Computed values

In the lab, unstrained La1 O4 Ta1 (P21/c) shows a highest zone-centre phonon of 832 cm⁻¹ (polycrystal, 97.5% dense, infrared reflectivity fit). At the DFT-HSE06 level, La1 O4 Ta1 (space group Cmc2₁) (biaxial ε∥ = -3%, (100) plane) (remark: without LO-TO splitting) shows a highest Γ-point phonon frequency of 870 cm-1.

According to MACE-MPA-0 (machine-learned potential), LiTiPtGa (space group F-43m) (remark: without LO-TO splitting) has a highest Γ-point phonon frequency of 402 cm-1.

In experiments on unstrained O2 Pb1 (P42/mnm), the highest zone-centre phonon is 653 cm⁻¹ (Raman). According to DFT-PBEsol, O2 Pb1 (space group I4₁/amd) (+3% (100) biaxial strain, out-of-plane dimension fixed) (remark: without LO-TO splitting) has a highest Γ-point phonon frequency of 576 cm-1.

At the DFT-PBEsol level, Al1 As1 N1 Sc1 (space group R3m) (remark: without LO-TO splitting) shows a highest Γ-point phonon frequency of 659 cm-1.